{"compound": "orthorhombic HgGeSe₂", "space_group": "#31", "system": "+1.2% biaxial strain in the (001) plane", "method": "DFT-PBEsol", "mean atomic volume [A^3/atom]": 23.9}
{"compound": "tetragonal ordered Ge₂.₅Si₀.₅N₄", "space_group": "#82", "system": "-3% biaxial strain in the (001) plane", "method": "MACE-MPA-0+D3(BJ) (machine-learned potential)", "mean atomic volume [A^3/atom]": 10.9}
{"compound": "monoclinic SnPtS₂Se₂", "space_group": "#10", "method": "MACE-MPA-0+D3(BJ) (machine-learned potential)", "mean atomic volume [A^3/atom]": 22.0}
{"compound": "orthorhombic WTa₃O₈", "space_group": "#65", "method": "PET-OMat-S (machine-learned potential)", "mean atomic volume [A^3/atom]": 12.2}
{"compound": "orthorhombic InGa₂As₃", "space_group": "#44", "method": "DFT-PBEsol", "mean atomic volume [A^3/atom]": 24.4}
{"compound": "orthorhombic ordered Ga₀.₈Al₀.₂P₀.₈As₀.₂", "space_group": "#44", "system": "+0.8% biaxial strain in the (001) plane", "method": "PET-OMat-S (machine-learned potential)", "mean atomic volume [A^3/atom]": 21.6}
{"compound": "trigonal Nb₅Mn₅Si₆", "space_group": "#157", "method": "DFT-r2SCAN", "remark": "doubtful", "mean atomic volume [A^3/atom]": 14.7}
{"compound": "tetragonal MgSnO₃ (magnesium metastannate)", "space_group": "#140", "method": "SevenNet-0 (machine-learned potential)", "mean atomic volume [A^3/atom]": 12.2}
{"compound": "orthorhombic ordered Ta₀.₅Nb₀.₅N", "space_group": "#25", "system": "+2% biaxial strain in the (010) plane", "method": "DFT-PBE", "mean atomic volume [A^3/atom]": 11.3}
{"compound": "Mo3WSe8", "space_group": "Pmm2", "method": "CHGNet 0.3.0+D3(BJ) (machine-learned potential)", "mean atomic volume [A^3/atom]": 19.8}
{"compound": "cubic CsRbSbTlCl₆", "space_group": "#216", "method": "PET-MAD-S 1.6 (machine-learned potential)", "mean atomic volume [A^3/atom]": 35.6}
{"compound": "monoclinic YAlGa₂N₄", "space_group": "#6", "method": "DFT-PBE", "mean atomic volume [A^3/atom]": 13.0}
{"compound": "L12 Pt₃In", "system": "-1.6% biaxial strain in the (111) plane", "method": "DFT-PBE", "mean atomic volume [A^3/atom]": 16.4, "experimental value": "unstrained Pt3In (Pm-3m): volume = 15.86 Å³/atom (diffraction)"}
{"compound": "BaSrTi2O6", "space_group": "Fm-3m", "method": "RPBE", "mean atomic volume [A^3/atom]": 13.0}
{"compound": "tetragonal NaBiSn₂O₆", "space_group": "#99", "system": "at 4.5 GPa", "method": "DFT-r2SCAN", "mean atomic volume [A^3/atom]": 13.1}
{"compound": "rutile SnO2", "space_group": "P42/mnm", "method": "DFT-PBEsol", "mean atomic volume [A^3/atom]": 12.7, "experimental value": "volume = 11.92 Å³/atom (diffraction)"}